Heusler Co₂MnGa in Fm3̄m, Ni incorporated on the Ga sublattice, Ni doping level: 25% / LDA / average DOS within approximately ±0.4 eV of the Fermi level: 1.029 states/eV per atom / spin polarization near EF: 22.10 % / total magnetic moment per cell: 17.49 μB / maximum site-projected spin moment: 2.524 μB
(101)-oriented NiGe₄ surface in P4/nbm, film thickness 3.8 Å / HSE06 (remark: doubtful) / work function: 4.87 eV
Ti₂GaC MAX phase in P6₃/mmc, F incorporated on the C sublattice, 1-in-8 replacement / r2SCAN+D3(BJ)-ATM / average DOS within approximately ±0.4 eV of the Fermi level: 0.400 states/eV per atom
Hf₃Cu₆Ga₅ in C2/m, neutral Hf vacancy (17-fold site), 28-atom cell, μi = μi(pure element) / r²SCAN / formation energy E_f: 3.03 eV
SrHg₂InBi in C2/m / LDA / average DOS within approximately ±0.4 eV of the Fermi level: 0.314 states/eV per atom
BaSrAl₄O₈ in Imm2, H incorporated on the O sublattice (site 2 of 3), H doping level: 3.12% / r²SCAN / computed maximum bandgap in the neighbourhood of the Fermi energy: 5.007 eV / computed E_LUMO − E_HOMO: 0.000 eV
(100)-oriented Zn₂Cr₃O₈ surface in C2/m, film thickness 9.5 Å / r²SCAN / mean nearest-neighbour (NN) spacing: 1.844 Å / film thickness t from the outermost nuclear positions: 7.545 Å / minimum atomic pair distance r_min: 1.809 Å
InAl₅N₃P₃ in P3m1, neutral P vacancy (next to 1 Al and 3 In), 48-atom cell, μi = μi(pure element) / MACE-MPA-0 (machine-learned potential) / formation energy E_f: -1.41 eV
(101)-oriented Ti₃WIr₂ surface in P4/mmm, film thickness 8.8 Å / HSE06 (remark: doubtful: it includes the strain energy of another functional's geometry) / γ_surf: 3.07 J/m²
CaCuIn₂ in Cmcm, Sr incorporated on the Ca sublattice, 1-in-8 replacement / AM05 / average DOS within approximately ±0.4 eV of the Fermi level: 0.345 states/eV per atom
Fe₆PdNi₅ in Cmmm / EAM (force field) (remark: without LO-TO splitting) / highest optical phonon frequency at Γ: 286 cm^-1
Ca₂InBi₅ in I4/mmm, neutral In-on-Bi antisite (next to 8 Bi and 4 Ca), 32-atom simulation cell / r²SCAN / mean outward displacement of first-shell atoms from the defect site: -0.035 Å / largest displacement of a host atom: 0.074 Å
(110)-oriented Ta₄Nb₂C₅ surface in C2/m, film thickness 13.5 Å / BEEF-vdW (remark: doubtful: it includes the strain energy of another functional's geometry) / γ_surf: 2.90 J/m²
Sn3SiGe in R3m / GGA-PBEsol / formation energy from the elements: 0.09 eV atom⁻¹
Sc₄IrPd₃ in P4/mmm, neutral Pd-on-Sc antisite (next to 8 Pd and 6 Sc), 32-atom simulation cell / HSE06 / average DOS within approximately ±0.4 eV of the Fermi level: 0.439 states/eV per atom
CaAu4Cd2 in I4/mmm, Pd substituting for Au, 1 in 16 / HSE06 / average DOS within approximately ±0.4 eV of the Fermi level: 0.264 states/eV per atom
(010)-oriented Cd₃S₂Te surface in Imm2, film thickness 12.8 Å / HSE06 / computed minimum direct band gap: 1.738 eV
Pb₂SSe in Cmmm, Sn incorporated on the Pb sublattice (next to 2 S and 4 Se), Sn doping level: 12.5% / HSE06 (remark: doubtful) / unit cell dimension a: 8.598 Å
(001)-oriented Zr₃Zn₂O surface in P4₁32, film thickness 7.2 Å / MACE-MPA-0 (machine-learned potential) / γ_surf: 1.69 J/m²
AcLaS₄ in Cm / SCAN / average electron effective mass: 0.61 m_e
CdS in P42/mnm / TM / V/N: 26.4 Å3/atom; vs lab value: CdS (F-43m): volume = 24.81 Å³/atom (diffraction)
ZnAlGaSeTe₃ in P1 / r²SCAN / polycrystalline shear modulus in the Voigt-Reuss-Hill approximation: 22.94 GPa / VRH Young's modulus: 57.02 GPa / largest normal-mode wavenumber at the simulation cell's Brillouin-zone center: 337.9 cm^-1 / ΔH_mix relative to ZnAl₂SeTe₃ (P1) and ZnGa₂SeTe₃ (P1): 0.706 meV atom⁻¹ / Poisson's ratio (Voigt–Reuss–Hill average): 0.243 / polycrystalline longitudinal sound velocity: 3.645 km/s
Hf₂ZrNbS₈ in P3̄m1 / mBEEF / average DOS within approximately ±0.4 eV of the Fermi level: 0.210 states/eV per atom
KBa₂TlI₆ in R3 / HSE06 / unit cell dimension a: 8.892 Å / c-axis length: 23.30 Å